Computed values

Q: What does r²SCAN give for C3 Nb1 Ta2 in I4/mmm?
A: The calculated VBM–CBM gap is 0.0 eV.

Task: estimate the GGA-PBEsol result for MnCo2Ge in Fm-3m (+1.6% biaxial strain in the (001) plane).
Answer: calculated VBM–CBM gap 0.0 eV
In experiments on unstrained MnCo2Ge (L21 Heusler, Fm-3m), the band gap is 0 eV (metallic, no gap).

Q: What does HSE give for In4PSb3 in R3m (-1.5% uniaxial strain along [0001])?
A: The calculated VBM–CBM gap is 0.0 eV.

Q: What does vdW-DF3-opt2 give for C1 Ga1 Mo1 Ti1 in P$\bar{3}$m1 (same cell size and shape as MoCrGaC)?
A: The calculated VBM–CBM gap is 0.0 eV.

Q: What does rev-vdW-DF2 give for 1T-hafnium ditelluride?
A: The calculated VBM–CBM gap is 0.0 eV.

Q: What does DFT-LDA give for HfTa5Si4 in P4/m?
A: The calculated VBM–CBM gap is 0.0 eV.

Task: estimate the N12-SX result for Pt3 Te2 in R32.
Answer: calculated VBM–CBM gap 0.0 eV

Task: estimate the mBJ result for Hf1 Lu1 N1 O2 in Imma.
Answer: calculated VBM–CBM gap 2.3 eV

Task: estimate the HSEsol result for NbMo8 in I4/mmm (+1% biaxial strain in the (001) plane).
Answer: calculated VBM–CBM gap 0.0 eV

Q: What does r²SCAN give for Ag2 Ge1 Te3 in Cmc2$_{1}$ (ε$_{biax}$ = -4.5% in the (100) plane, all other strains zero)?
A: The calculated VBM–CBM gap is 0.4 eV.
Experiment gives unstrained Ag2 Ge1 Te3 (phase not stated) a band gap of 0.25 eV (thermal gap, transport).

Q: What does GGA-PBEsol give for ordered Ga$_{0.875}$Al$_{0.125}$N in Cm (under 2 GPa pressure)?
A: The calculated VBM–CBM gap is 2.2 eV.

Task: estimate the r²SCAN+rVV10 result for dicobalt carbide in Pbcn (same cell size and shape as Co$_{2}$N).
Answer: calculated VBM–CBM gap 0.0 eV

Task: estimate the HSE result for InSbTe2 in R3m.
Answer: calculated VBM–CBM gap 0.0 eV

Task: estimate the GW (G0W0 from HSE06) result for C1 N2 O2 Y2 in P6$_{3}$/mmc.
Answer: calculated VBM–CBM gap 5.8 eV

Q: What does r²SCAN give for K3 Mo1 O4 in I$\bar{4}$3m?
A: The calculated VBM–CBM gap is 0.0 eV.

Q: What does GGA-PBEsol give for Ba4 O5 Pb1 in I4 (same cell size and shape as Sr$_{4}$PbO$_{5}$)?
A: The calculated VBM–CBM gap is 1.6 eV.

Task: estimate the SCAN+rVV10 result for Co1 Cu1 Se4 Sn1 in Imma (ε$_{biax}$ = +3% in the (001) plane, all other strains zero).
Answer: calculated VBM–CBM gap 0.3 eV

Task: estimate the GLLB-SC result for As2Se3 in C2/m.
Answer: calculated VBM–CBM gap 1.1 eV
In the lab, As2Se3 (amorphous) shows an optical gap of 1.76 eV (298 K, Tauc gap).

Task: estimate the PBEsol+DMFT result for Al6 Co1 Ni2 Pt3 in Pm.
Answer: calculated VBM–CBM gap 0.0 eV

Q: What does DFT-LDA give for SnGe3S4 in Pmmm (at 1 GPa)?
A: The calculated VBM–CBM gap is 0.0 eV.
Experiment gives Ge0.75Sn0.25S (Pnma) a band gap of 1.4 eV (nanostructure, diffuse reflectance).

Q: What does HSE give for Mo3 Te8 V1 in Pmm2?
A: The calculated VBM–CBM gap is 0.0 eV.

Task: estimate the PBEsol+DMFT result for Ir1 Mo1 O5 in Amm2 (under 2 GPa pressure).
Answer: calculated VBM–CBM gap 0.0 eV

Q: What does r²SCAN+rVV10 give for Co2 In1 Ni2 U1 in P$\bar{4}$m2?
A: The calculated VBM–CBM gap is 0.0 eV.

Task: estimate the HSE result for gallium in R$\bar{3}$m (under biaxial strain of -2.25% in the (0001) plane).
Answer: calculated VBM–CBM gap 0.0 eV
Measurements on unstrained Ga (Cmce) find a band gap of 0 eV (a metal, no gap).

Task: estimate the LDA (VWN) result for Fe2 Si2 U1 in I4/mmm (ε$_{biax}$ = +2.25% in the (001) plane, all other strains zero).
Answer: calculated VBM–CBM gap 0.0 eV
In the lab, unstrained Fe2 Si2 U1 (ThCr2Si2 type, I4/mmm) shows a band gap of 0 eV (a metal, no gap).

Task: estimate the HSE03 result for N3 Sc1 Ti2 in P$\bar{3}$m1.
Answer: calculated VBM–CBM gap 0.0 eV

Task: estimate the TPSS result for Ge1 Ni1 Ta1 in Pnma.
Answer: calculated VBM–CBM gap 0.0 eV

Q: What does HSE give for Mg1 Mn1 Se2 in P$\bar{4}$m2?
A: The calculated VBM–CBM gap is 2.5 eV.

Task: estimate the PBEsol+SOC result for ordered PuSe$_{0.25}$S$_{0.75}$ in Pm$\bar{3}$m (under biaxial strain of +2.4% in the (001) plane).
Answer: calculated VBM–CBM gap 0.0 eV

Q: What does HSE give for Ba1 Cs2 Ge2 Te4 in C2/m (same cell size and shape as Cs$_{2}$BaSn$_{2}$Te$_{4}$)?
A: The calculated VBM–CBM gap is 1.0 eV.

Task: estimate the GGA-PBEsol result for La1 Se4 V1 in I4$_{1}$/a.
Answer: calculated VBM–CBM gap 0.3 eV

Task: estimate the HSE06+D3 result for strontium hexafluoroaurate in P$\bar{4}$m2.
Answer: calculated VBM–CBM gap 4.0 eV